Formula	Symmetry	System	Functional	Remark	Result	measured
SnPbBr4	P2/m	+5.4% shear strain between [010] and [001]	rVV10	-	electron band mass 0.37 m_0	-
ordered In₀.₄Ga₀.₄Al₀.₂As	R3m, No. 160	+2% (0001) biaxial strain	GFN1-xTB (tight binding)	-	strain energy per atom 5.815 meV atom⁻¹; average in-plane normal stress (+ tensile, − compressive) 1.867 GPa	-
MgGd4Co	F-43m	-	PBE+U	-	heat of formation -0.11 eV atom⁻¹	-
LaRh3Ga2	P6/mmm	+2% biaxial strain in the (0001) plane	DFT (PBEsol)	-	cell volume per atom 17.5 A^3/atom	-
4H-SiC	P6₃mc, No. 186	+2% (0001) biaxial strain	GLLB-SC	-	calculated E_g 3.57 eV	unstrained SiC (4H, P63mc): band gap 3.26 eV (300 K)
ordered Sn₀.₅Ge₀.₂₅Si₀.₂₅O₂	I4̄, No. 82	-	DFT (PBE)	-	calculated E_g 1.30 eV	-
hexagonal CrTe	-	-	SevenNet-0 (machine-learned potential)	not the ground state	cell volume per atom 23.3 A^3/atom	volume 21.31 Å³/atom (diffraction)
TiMoGe₄	P2/c, No. 13	-	r2SCAN+rVV10	-	DOS near E_F (about ±0.4 eV) 0.440 states/eV per atom	-
Zr2HfO6	P-3m1	at 7.5 GPa	r2SCAN meta-GGA	-	electron band mass 0.92 m_0	-
AgAl5	Pmmn	at 1.5 GPa	DFT (PBEsol)	-	calculated E_g 0.00 eV	-
ordered In₀.₂₅Ga₀.₇₅As₀.₅Sb₀.₅	Cmm2, No. 35	+2% (001) biaxial strain	SevenNet-0 (machine-learned potential)	without LO-TO splitting	top zone-centre optical mode 192 cm⁻¹	-
cubic double perovskite Ba₂YTaO₆	-	ε = +2% along [110], all other strain components zero	DFT (PBE)	-	mean nearest-neighbour distance 2.238 Å; shortest O nearest-neighbour distance 2.010 Å; distance from O to its farthest first-shell neighbor 2.274 Å	-
AgNiAsI	R3m, No. 160	-	PET-OMat-S (machine-learned potential)	without LO-TO splitting	top zone-centre optical mode 187 cm⁻¹	-
CoCuHg₂	P4/mmm, No. 123	-	BLYP	-	net magnetic moment μ 0.28 μB per atom	-
ordered Sn₀.₅Ge₀.₁Si₀.₄	R3m, No. 160	+2% (112̄0) biaxial strain	GFN1-xTB (tight binding)	-	cell volume per atom 28.2 A^3/atom	-
GaZn2	I4/mmm	-	PBE+D3	doubtful: the k-mesh, or the interpolation on it, may be too coarse	DOS near E_F (about ±0.2 eV) 0.263 states/eV per atom	-
Ge₃Hf₃N₈	R3, No. 146	-	PBE0@PBE	-	calculated min. direct gap 3.071 eV	-
wurtzite MgTe	P6₃mc, No. 186	+2% (0001) biaxial strain	PET-OMat-S (machine-learned potential)	-	strain energy per atom 5.170 meV atom⁻¹; average in-plane normal stress (+ tensile, − compressive) 1.174 GPa	-
W₂Mo₂Ru₃Rh	Pm, No. 6	uniaxial strain ε = -3.6% along [100]	r2SCAN meta-GGA	-	distance from Mo to its farthest first-shell neighbor 2.808 Å; strain averaged over the two transverse directions 1.346 %	-
Li₃Co₂NbO₆	C2/m, No. 12	-	MACE-MPA-0 (machine-learned potential)	-	softest optical mode frequency at q = 0 (negative if unstable) -48.35 cm⁻¹	-
LaScTa2O8	Cm	-	HSE06 hybrid DFT	-	calculated min. direct gap 5.309 eV	-
In2GaPAs2	Imm2	-	DFT (PBE)	without LO-TO splitting	top zone-centre optical mode 307 cm⁻¹	-
wurtzite GaN	P6₃mc, No. 186	-	DFT (PBE)	-	softest optical mode frequency at q = 0 (negative if unstable) 137.5 cm⁻¹; mean high-frequency relative permittivity 6.013	electronic permittivity 5.35 (wurtzite, high-frequency)
AgCl	P63mc	-	DFT (PBEsol)	-	calculated density 4.680 g/cc; mean nearest-neighbour distance 2.541 Å; a 4.195 Å; c lattice constant 6.674 Å; ⟨d_NN⟩ (Ag site, 4-fold coordination) 2.548 Å	AgCl (Fm-3m): density 5.589 g/cm³ (273 K, given as specific gravity)
rock-salt InN	Fm-3m	-	GFN1-xTB (tight binding)	-	cell volume per atom 14.3 A^3/atom	InN (P63mc): volume 15.39 Å³/atom (diffraction)
NiAs-type MnSe	-	-	DFT (PBE)	-	cell volume per atom 19.1 A^3/atom	MnSe (P63mc): volume 24.70 Å³/atom (diffraction)
Rb₃NbO₈	I4̄2m, No. 121	-	DFT (PBE)	-	cell volume per atom 17.8 A^3/atom	-
LiBe₂Ge₂	P4/nmm, No. 129	-	WC	doubtful	DOS near E_F (about ±0.2 eV) 0.197 states/eV per atom	-
ordered WReS₁.₅Se₂.₅	P3m1, No. 156	-	PBE+D3(BJ)	-	heat of formation -0.44 eV atom⁻¹	-
TiSnSe₄	P3̄m1, No. 164	-	SCAN	doubtful: it includes the strain energy of another functional's geometry	heat of formation -0.76 eV atom⁻¹	-
Ba₂NbSnO₆	P4/mmm, No. 123	at p = 5 GPa	DFT (PBEsol)	-	cell volume per atom 13.9 A^3/atom	-
WC-type NbN	P6̄m2, No. 187	-	AM05	-	cell volume per atom 10.7 A^3/atom	volume 10.44 Å³/atom (diffraction)